Computed values

LuY2AlO6 (No. 14) by r2SCAN+U, at the ground state's structure => estimated energy separation from the Ce³⁺ 5d state to the conduction band minimum 0.68 eV
ZnMo2O4 (Pbcm) by r2SCAN+U => weighted surface energy of the Wulff shape 1.43 J/m2, Wulff area ratio A_{hkl}/A_total for the dominant form 27 %, equilibrium crystal shape (ECS) flatness 1.08, crystal elongation from the Wulff construction 1.07, sphericity (Wulff construction) 0.92, E_f of a 5 nm nanoparticle -1.660 eV/atom
Ni3Cu2 (100) (No. 12) by DFT (r2SCAN) (remark: on the NiCu side of (100), with the saddle 0.02 eV below the gas) => r2SCAN activation energy for H2O dissociation from the gas phase 0.00 eV
NiTe2 (Pnnm) by DFT (r2SCAN) => lowest Drude plasma frequency in any crystal direction 4.00 eV, largest plasma energy ħω_p along any direction 4.71 eV, a-axis plasma frequency 4.00 eV, b-axis plasma frequency 4.71 eV, c-axis plasma energy ħω_p 4.34 eV, rms Fermi velocity 5.44 10⁵ m/s
NiRu3Pt3 (Pnma) by DFT (r2SCAN) => formation energy 0.0 eV/atom
Bi2MoO6 (No. 5) by r2SCAN+D4 => calculated energy gap 2.1 eV; vs expt.: Bi2MoO6 (Pca21): band gap = 2.7 eV (direct, approximate)
MgGa2GeP4 (No. 31) by DFT (r2SCAN) => density ρ 3.53 g/cm³, signed distance to the hull of all other phases (positive above) 19 meV/atom, cohesive energy 3.55 eV/atom
LaGdBi14Te16Se16 (P1) by r2SCAN+rVV10 (remark: the magnetic order is undecided) => site magnetic moment (max.) 7.01 μB, spontaneous magnetization 0.05 T, energy by which FM order is favored over the best competing order 0.0 meV per magnetic atom
Ca4TeS3 (P21/m) by r2SCAN+rVV10 => V/N 25 Å³/atom
ZrSb2 (No. 140) by DFT (r2SCAN) => V/N 24 Å³/atom; vs expt.: ZrSb2 (Pnnm): volume = 24.13 Å³/atom (diffraction)
Rh4GeSbAs2 (Pm) by r2SCAN+rVV10 => bulk modulus K 172 GPa
RaBaTi2Si3O12 (No. 198) by DFT (r2SCAN) => calculated energy gap 3.5 eV
Zr10InGa3C6Sb (No. 156) by DFT (PBEsol) => V/N 17 Å³/atom
Ti2InN (No. 194) by TASK => calculated energy gap 0.0 eV; vs expt.: band gap = 0 eV (Cr2AlC type, a metal, no gap)
Mo5CuZn3Al11 (No. 5) by DFT (r2SCAN) => formation energy -0.3 eV/atom
FeNiP (100) (No. 62) by DFT (r2SCAN) => surface energy σ 1.4 J/m2
LiBiO3 (0001) (No. 148) by DFT (r2SCAN) => VBM depth below vacuum 7.4 eV
ScHf6N8 (100) (No. 225) by DFT (r2SCAN) (remark: on the ScHf2N4 side of (100), next to Hf and N) => dissociation barrier of adsorbed H2 (r2SCAN) 0.29 eV, r2SCAN activation energy for H2 dissociation from the gas phase 0.1 eV, r2SCAN final-state (FS) energy of H2 split into neighbouring adsorbates -0.91 eV, r2SCAN transition-state energy for H2 dissociation 0.10 eV
KLa4In2N3 (No. 166) by PBEsol, with faces that a learned potential relaxed and DFT didn't => energy of formation of a 5 nm nanocrystal based on surface slabs optimised with an ML potential instead of DFT -0.784 eV/atom
Li2Mg3Al2Te2Se5 (No. 164) by hybrid DFT (HSE06) => calculated energy gap 1.7 eV
ZrFeGe2 (100) (No. 55) by DFT (r2SCAN) => work function 3.9 eV
NaLi5MgTe4 (221) (No. 15), against: InP by r2SCAN+rVV10 => ionization potential (semilocal DFT) 4.82 eV, electron affinity at the semilocal level 1.83 eV
Na8Au2Te5Cl30 (No. 2) by r2SCAN+rVV10 => density ρ 3.15 g/cm³, cohesive energy 2.72 eV/atom
B6PoO12 (No. 148) by DFT (r2SCAN) => bulk modulus K 21 GPa
TlPrS2 (0001) (No. 166) by the study of adsorption in HSE06+D4 (starting from r2SCAN+rVV10's structures) => CO adsorption energy (HSE06+D4) -0.28 eV
Hf5As4 (No. 193) by r2SCAN, harmonic => minimum optical phonon frequency at q = 0 (r2SCAN, imaginary given as negative) 64 cm-1, r2SCAN maximum zone-center phonon frequency without the nonanalytic correction 268 cm-1, minimum r2SCAN phonon frequency at cell-doubling zone-boundary points (negative if imaginary) 27 cm-1, r2SCAN imaginary soft-mode frequency (most negative value, 0 if none) 0 cm-1, max. phonon freq. (r2SCAN) 268 cm-1, r²SCAN mean phonon frequency 139 cm-1
V2S5 (No. 164) by r2SCAN+rVV10 => density ρ 3.12 g/cm³, signed distance to the hull of all other phases (positive above) 181 meV/atom, cohesive energy 4.35 eV/atom, DOS(EF) 0.24 per eV per atom; vs expt.: V2S5 (phase not stated): density = 3 g/cm³ (specific gravity)
TmCuZn2O4 (No. 164) by DFT (r2SCAN) => modulus of rigidity 42 GPa, elastic modulus 115 GPa
TaIO5 (No. 6) by hybrid DFT (HSE06) => HSE06 Fermi surface complexity factor for electrons 1.1, HSE06 electron effective mass along the lightest direction 0.49 m₀, HSE06 electron effective mass along the heaviest direction 1.78 m₀, smallest HSE06-calculated vertical energy difference between the electron band and the next band near the CB edge 1.14 eV, assured Nv*K* for electrons (HSE06) 1.1, assured electron DOS mass mde calculated with the HSE06 hybrid functional 0.87 m₀
TlSc3Zr2N4 (P63/mmc) by DFT (r2SCAN) => density ρ 6.94 g/cm³, cohesive energy 6.20 eV/atom, DOS(EF) 0.341 per eV per atom
FeGe16Si6O44(PO4) (P1) by DFT (r2SCAN) => calculated energy gap 2.9 eV
Ba4Ti2O7(O2) (No. 129) by r2SCAN+rVV10 => modulus of rigidity 55 GPa, elastic modulus 143 GPa